First-principles data

[DFT (r2SCAN)] Lu3InC6N12 in R3: static dielectric constant = 8.6
[DFT (r2SCAN)] InGaAl4N3P3 in Cm, +1.5% uniaxial strain along [100]: volume = 15.9 Å³/atom
[r2SCAN+D3(BJ)-ATM] ZnTe (zinc telluride), shear strain of +3% between the [001] and [110] directions: energy relative to the unstrained cell = 2.713 meV/atom, shear stress = 1.028 GPa
[DFT-PBEsol] Au2CrO2 in P-3m1, trigonal, biaxially strained by -0.5% in the (0001) plane: calculated band gap = 0.00 eV
[HSE06+D3(BJ)] α-oxygen (O): largest spin moment on one atom = 0.830 μB
[DFT-PBEsol] Ta3V2CN4 in P3m1, trigonal (remark: without LO-TO splitting): highest zone-center phonon frequency = 706 cm-1
[hybrid DFT (HSE06)] AgAuSn in R-3m, rhombohedral: calculated band gap = 0.00 eV
[DFT (r2SCAN)] BaSrCa2P2O in I4mm, tetragonal: volume = 24.7 Å³/atom
[DFT-PBEsol] CaScCu2Si2 in P-3m1, trigonal: lowest optical phonon at the zone centre (negative if imaginary) = 75.19 cm⁻¹
[PBEsol+D3] Cd4HgZnTe6 in P3m1: calculated band gap = 0.22 eV
[r2SCAN+D3(BJ)-ATM] AgRhS2 in P-3m1, on the lattice of NaRhS2 (remark: without LO-TO splitting): highest zone-center phonon frequency = 304 cm-1
[hybrid DFT (HSE06)] CuAl in Pm-3m, cubic: volume = 13.3 Å³/atom; vs lab value: CuAl (C2/m): volume 14.03 Å³/atom (diffraction)
[SevenNet-l3i5 (machine-learned potential)] NdTeSe2O in P4/nmm, tetragonal (remark: without LO-TO splitting): highest zone-center phonon frequency = 427 cm-1
[DFT (r2SCAN)] Cu2CdSiSe3Te in Cm, monoclinic: mean electron effective mass = 0.10 m_e
[DFT-PBEsol] Mg2Hf2GeO8 in C2, monoclinic: elastic Debye temperature = 375.8 K
[HLE17] BaNb2O6 (barium metaniobate) in C2/m, monoclinic (remark: doubtful): hole mass (harmonic mean over directions) = 3.386 m_e
[DFT (r2SCAN)] SnNbGe2 in Pmc21: density = 7.562 g/cm³, mean distance to the nearest neighbour = 2.637 Å, lattice constant a = 3.871 Å, lattice constant b = 5.690 Å, lattice constant c = 7.116 Å, mean distance from the Nb site to its 4 nearest neighbours = 2.745 Å
[WC] SrIn2Se4 in I422, tetragonal: bulk modulus = 32 GPa
[PET-MAD-S 1.6 (machine-learned potential)] Ag3Tl3Te5Se in Cm, monoclinic: volume = 27.6 Å³/atom
[PBEsol+DMFT] TaMoB2 in C2, monoclinic: largest lasting moment of a d shell in the paramagnet = 0.090 μB, largest instantaneous moment of a d shell = 1.706 μB, mass enhancement of the quasiparticles = 1.043
[DFT (r2SCAN)] Mn3FeNi2 in P4/mmm, +3% biaxial strain in the (110) plane, other dimensions held (remark: without LO-TO splitting): highest zone-center phonon frequency = 288 cm-1
[MACE-MPA-0 (machine-learned potential)] ZrAgGa in I4mm (remark: without LO-TO splitting): highest zone-center phonon frequency = 171 cm-1
[PET-OMat-S (machine-learned potential)] CsKNa2Te2 in P4mm, tetragonal (remark: without LO-TO splitting): highest zone-center phonon frequency = 171 cm-1
[SevenNet-l3i5 (machine-learned potential)] Sc3CoAl3Ge2 in P-62m: lowest optical phonon at the zone centre (negative if imaginary) = 121.2 cm⁻¹
[GAM] CdInPSe in R3m: hole mass (harmonic mean over directions) = 0.158 m_e, shear modulus (Hill average) = 23.65 GPa, Young's modulus (Hill average) = 60.64 GPa, elastic constant C11 = 83.19 GPa, elastic constant C12 = 29.56 GPa
[PET-MAD-S 1.6 (machine-learned potential)] YSF (yttrium fluorosulfide) in P63mc, hexagonal: formation energy = -3.29 eV/atom
[DFT-PBEsol] BaSr in P-3m1: lattice constant a = 4.250 Å, lattice constant c = 14.05 Å, density = 3.399 g/cm³, mean distance to the nearest neighbour = 4.238 Å
[r2SCANh] MgGeP2 in I-42d: calculated smallest direct gap = 2.198 eV; vs lab value: MgGeP2 (sphalerite, F-43m): band gap 2.0 eV
[B3PW91] Li2ZnF4 in I4/mmm, tetragonal: calculated band gap = 6.92 eV
[hybrid DFT (HSE06)] TiY3N4 in Pm, monoclinic: density of states within about 0.2 eV of the Fermi level = 0.218 states/eV per atom, shear modulus (Hill average) = 53.21 GPa, Young's modulus (Hill average) = 141.7 GPa, Poisson's ratio (Hill average) = 0.332, longitudinal speed of sound in a polycrystal = 6.542 km/s, transverse speed of sound in a polycrystal = 3.284 km/s
[vdW-DF-C09] KOsF6 (potassium hexafluoroosmate(V)) in R-3m, rhombohedral: net magnetic moment = 0.38 μB/atom
[rVV10] Ti2SSeTe2 in R3m, rhombohedral: formation energy = -0.86 eV/atom